[DFT (PBEsol)] Br1 H1 Se1 Tl2 (space group No. 11), (001) plane strained biaxially by +1.2%: calculated direct band gap = 1.427 eV
[DFT (r2SCAN)] B2 Ga1 P3 (space group No. 156), (0001) plane strained biaxially by +1.6%: a = 3.466 Å, lattice parameter c = 8.486 Å, ρ = 3.466 g/cc, mean nearest-neighbour (NN) spacing = 2.029 Å, shortest Ga nearest-neighbour distance = 2.232 Å, longest Ga bond length in the first coordination shell = 2.335 Å
[MACE-MPA-0 (machine-learned potential)] CoRh2Zn (space group P4/mmm): average volume per atom = 13 Å3/atom
[r2SCAN+rVV10] In2 Pb1 S2 Te2 (space group No. 160): E_form = -0.5 eV atom⁻¹
[HSEsol] Mo5 Ta1 (space group No. 65), P = 5 GPa: density of electronic states g(E) within roughly 0.2 eV on either side of the Fermi level = 0.411 states/eV per atom
[HISS] In1 Mn1 (space group No. 191): average volume per atom = 23 Å3/atom
[Stillinger-Weber (force field)] ordered Cd0.2Hg0.8Te (space group No. 119) (remark: without LO-TO splitting): highest phonon wavenumber at q = 0 (without LO–TO splitting) = 193 1/cm; vs experiment: Cd0.2Hg0.8Te (alloy, F-43m): highest zone-centre phonon 153.7 cm⁻¹ (film, 30 K, far-infrared reflectivity)
[hybrid DFT (HSE06)] CaPt2GaSi (space group I4mm): bulk modulus = 112 GPa
[DFT (r2SCAN)] hexagonal close-packed Ru: a = 2.706 Å, lattice parameter c = 4.271 Å, ρ = 12.39 g/cc, mean nearest-neighbour (NN) spacing = 2.646 Å; vs experiment: a = 2.7, c = 4.28 Å (hcp), density 12.45 g/cm³ (wrought metal)
[DFT (PBEsol)] Ti2WC2Si (space group P63mc): density of electronic states g(E) within roughly 0.4 eV on either side of the Fermi level = 0.371 states/eV per atom, G_Hill = 141.0 GPa, VRH Young's modulus = 351.0 GPa, stiffness matrix element C11 = 377.9 GPa, stiffness matrix element C12 = 119.2 GPa, stiffness matrix element C13 = 174.7 GPa
[PET-OMAD-S (machine-learned potential)] Bi1 Br6 K1 Sr1 (space group No. 149): stiffness matrix element C44 = 4.01 GPa, VRH Poisson's ratio = 0.362, isotropic aggregate VP = 1.992 km s⁻¹, isotropic aggregate VS = 0.927 km s⁻¹, θD^el = 92.11 K
[DFT (PBEsol)] ordered Mo0.25W0.75 (space group No. 71), (010) plane strained biaxially by +2% (remark: without LO-TO splitting): highest phonon wavenumber at q = 0 (without LO–TO splitting) = 239 1/cm
[DFT (r2SCAN)] B6 Mo1 Sc2 (space group No. 191): basal-plane resistivity due to electron-phonon scattering at 300 K = 13.28 micro-ohm cm, phonon-induced electrical resistivity in the c direction at 300 K = 16.40 micro-ohm cm, total EPC strength λ = 0.239, electronic mean free path at T = 300 K = 22.45 nm
[DFT (PBEsol)] Co1 Hf1 P1 (space group No. 189) (remark: doubtful): electrical resistivity at 300 K = 115 micro-ohm cm
[r2SCAN-L] ordered Sr0.5Ca0.5SO4 (space group No. 148): harmonic average of the effective mass of holes over crystal directions = 2.992 m0
[hybrid DFT (HSE06)] As1 N6 P1 Zn4 (space group No. 8): calculated VBM–CBM gap = 3.5 eV